Simulation summary

At the r2SCAN meta-GGA level, Cs3CdO2(NO3) (P-1, No. 2) shows an elastic shear modulus of 6 GPa and an E-modulus of 16 GPa.

According to r²SCAN+U, Cu2CrO5 (C2/m, No. 12) has an elastic shear modulus of 25 GPa and an E-modulus of 68 GPa.

According to r2SCAN meta-GGA, La5Cu4GaAl15 (I4, No. 79) has an elastic shear modulus of 56 GPa and an E-modulus of 137 GPa.

According to r2SCAN meta-GGA, ScNbFe3Ge (P63mc, No. 186) has an elastic shear modulus of 86 GPa and an E-modulus of 216 GPa.

At the r²SCAN+rVV10 level, lead(II) oxide (PbO) (Ibam, No. 72) shows an elastic shear modulus of 15 GPa and an E-modulus of 38 GPa.

At the r2SCAN meta-GGA level, BeSiO3 (R-3) shows an elastic shear modulus of 61 GPa and an E-modulus of 156 GPa.

According to r2SCAN meta-GGA, Zr3Al2 (P42/mnm, No. 136) has an elastic shear modulus of 68.2 GPa and an E-modulus of 170 GPa.

At the r2SCAN meta-GGA level, Cr8Ru16CuAl7 (Fm-3m) shows an elastic shear modulus of 115 GPa and an E-modulus of 295 GPa.

At the r2SCAN meta-GGA level, Nb2CN (R-3m) shows an elastic shear modulus of 187 GPa and an E-modulus of 468 GPa.

According to r2SCAN meta-GGA, Ba2FeCoZn2As4 (P-4m2, No. 115) has an elastic shear modulus of 31 GPa and an E-modulus of 78 GPa.

According to r2SCAN meta-GGA, La6Gd2O11 (Pm, No. 6) has an elastic shear modulus of 36 GPa and an E-modulus of 97 GPa.

At the r2SCAN meta-GGA level, TiTa2Cr6 (I41/amd, No. 141) shows an elastic shear modulus of 91 GPa and an E-modulus of 244 GPa.

At the r²SCAN+D4 level, ScZrPt2GeAs (P21/m, No. 11) shows an elastic shear modulus of 74 GPa and an E-modulus of 193 GPa.

At the r²SCAN+rVV10 level, wurtzite mercury selenide shows an elastic shear modulus of 12 GPa and an E-modulus of 34 GPa. Experimentally, HgSe (F-43m) has a shear modulus of 14.8 GPa (isotropic average of measured elastic constants).

At the r2SCAN meta-GGA level, V4CP2 (P-62m, No. 189) shows an elastic shear modulus of 130 GPa and an E-modulus of 326 GPa.

According to r²SCAN+rVV10, rock-salt RbF (Fm-3m) has an elastic shear modulus of 15 GPa and an E-modulus of 38 GPa. As measured, it has a shear modulus of 12.7 GPa and a Young's modulus of 33.35 GPa (NaCl structure, polycrystal, 298 K, Voigt-Reuss-Hill average of single-crystal constants, from single-crystal elastic constants).